Computed values

When the (10-10) surface of wurtzite ZnSe in P63mc (6.9 Å film) is calculated with PBE, the electron affinity χ is 3.72 eV. Experiment gives ZnSe (F-43m) an electron affinity of 4.09 eV (300 K).
We ran PBEsol on Ge4SnSiN8 in Pm (remark: doubtful) and found that its hole effective mass m_h* harmonically averaged over directions is 4.740 mₑ.
We ran PBEsol+D3(BJ) on a sheet of Zn2PBr in P3m1 (3 layers) and found that its cleavage energy is 0.53 J/m^2.
We ran HSE06@PBE on a sheet of InGaS2 in R3m (1 layer) (remark: doubtful) and found that its electron affinity χ is 4.22 eV.
We ran PBEsol on a neutral Ga vacancy in Ga2AlN3 in I-4m2 (30 atoms/cell) and found that its calculated maximum gap around the Fermi energy is 1.897 eV and its calculated electronic gap between occupied and empty levels is 0.482 eV. Measurements on Ga2AlN3 (alloy, P63mc) find a band gap of 4.09 eV (film, photoluminescence peak).
When a neutral S-on-Se antisite defect in ordered CdS0.5Se0.5 in P-4m2 (in-plane strain: +1.5% biaxial, plane: (001), cell size: 32 atoms, μ_i = μ_i(pure element)) is calculated with LDA (remark: doubtful: it includes the strain energy of another functional's geometry), the ΔE_f is -0.22 eV.
When a neutral In vacancy in Sc2In in P63/mmc (supercell size: 36 atoms, chemical potential limit: Sc-rich) is calculated with PET-OMAD-S (machine-learned potential), the ΔE_f is 1.14 eV.
We ran LAK on Au2AgPd5In2 in Pm (remark: doubtful: it includes the strain energy of another functional's geometry) and found that its enthalpy of mixing ΔH_mix from the R3m end members AuAg3In and AuPd3In is -48.81 meV/atom.
When a substitutional As impurity at the S site in PtS in P42/mmc ((001)-oriented, in-plane biaxial strain of -0.75%, 1 of 16 sites doped) is calculated with SevenNet-0 (machine-learned potential), the substitutional energy is 0.37 eV.
We ran PET-OMat-S (machine-learned potential) on Co2Ni2AlIn3 in I4mm and found that its formation energy per atom is -0.09 eV/atom.
We ran PBE+D3(BJ) on the (11-20) surface plane of B4 MgSe (6.3 Å slab) and found that its ionization potential is 6.01 eV.
When AgCuAl2 in Cm is calculated with PET-OMAD-S (machine-learned potential), the formation energy per atom is -0.10 eV/atom.
We ran PBEsol on the (11-20) surface of V2AlC MAX phase in P63/mmc (5.8 Å film) (remark: doubtful: the average over energy may be far from the value at the Fermi level itself, and can even change the other way) and found that its average DOS within approximately ±0.2 eV of the Fermi level is 0.599 states/eV per atom.
We ran HSE06 on a freestanding sheet of MoSe2 and found that its electron affinity χ is 3.83 eV.
We ran PBE on the (0001) surface plane of corundum-type In2O3 (9.8 Å slab) and found that its E_surf is 1.04 J/m^2.
We ran r2SCAN+D3(BJ) on the (100) surface plane of SnPbGe2 in Pmn21 (8.8 Å slab) (remark: doubtful: it includes the strain energy of another functional's geometry) and found that its E_surf is 0.81 J/m^2.
When the (100) surface plane of ordered Si0.5Ge0.5 in C2/m (H-terminated 12.8 Å slab) is calculated with r²SCAN, the electron affinity χ is 3.59 eV.
We ran PBE0 on TiSiC2 in P3m1 and found that its calculated maximum gap around the Fermi energy is 2.425 eV and its calculated electronic gap between occupied and empty levels is 2.425 eV.
When the (010) surface plane of HfSnO4 in Cmmm (13.8 Å slab) is calculated with PBEsol (remark: doubtful: it includes the strain energy of another functional's geometry), the E_surf is 1.24 J/m^2.
When ZrTi3S4O4 in Cm is calculated with SevenNet-0+D3(BJ) (machine-learned potential), the B_0 is 30 GPa.
When In substituting for Sn (site 3 of 4) in SnGeSi in Pmm2 (25% In) is calculated with PBE+SOC, the average DOS within approximately ±0.4 eV of the Fermi level is 0.132 states/eV per atom.
We ran PBEsol on TiNbW2Al12 in I4/mmm and found that its calculated energy gap is 0.00 eV.
We ran PBEsol on the (100) surface plane of Co2ZrSi2 in I4/mmm (5.6 Å slab) and found that its E_surf is 2.86 J/m^2.
We ran PBE on the (110) surface plane of LuAuSn in F-43m (7.1 Å slab) and found that its E_surf is 1.18 J/m^2.